DFT results

TiTaCd2 [P4/mmm, no. 123]; GGA-PBEsol; average volume per atom 18.0 Å³ per atom
MgSc3Cu2 [P4/mmm, no. 123]; SCAN; average volume per atom 19.0 Å³ per atom
TiNb2Mo [F-43m, no. 216]; MS0; average volume per atom 16.8 Å³ per atom
CdPbS2 [P4/mmm, no. 123]; optB88-vdW; average volume per atom 24.5 Å³ per atom
In6SeS3 [Pm, no. 6]; HISS; average volume per atom 25.2 Å³ per atom
NiAl2 [Fm-3m, no. 225]; BLYP; average volume per atom 15.9 Å³ per atom
Mo5Ir [Cmmm]; GGA-PBEsol; average volume per atom 15.2 Å³ per atom
beta-PbO2 [P4_2/mnm, no. 136], +1% (110) biaxial strain; GGA-PBEsol; average volume per atom 14.4 Å³ per atom; vs experiment: unstrained PbO2 (P42/mnm): volume 13.87 Å³/atom (diffraction)
NbTa2Ru3 [Cmmm, no. 65]; SevenNet-l3i5 (machine-learned potential); average volume per atom 16.1 Å³ per atom
Sr4CdO5 [I4/mmm, no. 139]; r2SCAN meta-GGA; average volume per atom 16.4 Å³ per atom
Au2ZnGeTe4 [I-4, no. 82]; r2SCAN meta-GGA; average volume per atom 29.9 Å³ per atom
Ca2MgSe3 [Cc, no. 9]; r²SCAN-L; average volume per atom 31.6 Å³ per atom
CuIn2SnBi [P3m1, no. 156]; rVV10; average volume per atom 27.4 Å³ per atom
GaAl4N2P3 [I-4m2, no. 119]; r²SCAN+SOC; average volume per atom 15.8 Å³ per atom
Tl2PbI4 [C2/m]; r2SCAN meta-GGA; average volume per atom 43.5 Å³ per atom
In2PBi [I-42d]; GGA-PBEsol; average volume per atom 30.9 Å³ per atom
CaY2O4 [Cmcm, no. 63]; r2SCAN meta-GGA; average volume per atom 14.1 Å³ per atom
monoclinic BaBiO3 [C2/m, no. 12], -2% (001) biaxial strain; GGA-PBEsol; average volume per atom 16.0 Å³ per atom; vs experiment: unstrained BaBiO3 (C2/m): volume 16.42 Å³/atom (diffraction)
Pd2In [R3m, no. 160]; PET-OMAD-S (machine-learned potential); average volume per atom 16.7 Å³ per atom
NbWVO9 [P3m1, no. 156]; PET-OMat-S (machine-learned potential); average volume per atom 14.5 Å³ per atom
AlB4P4Sb [I-4, no. 82]; MS0; average volume per atom 14.3 Å³ per atom
Cu2AlBSe4 [I-4, no. 82]; SevenNet-l3i5+D3(BJ) (machine-learned potential); average volume per atom 19.0 Å³ per atom
Mn4Pd3Ni [P4/mmm]; HSE06 hybrid DFT; average volume per atom 14.9 Å³ per atom
Sr4B2O6BrCl [P3m1, no. 156]; GGA-PBEsol; average volume per atom 17.3 Å³ per atom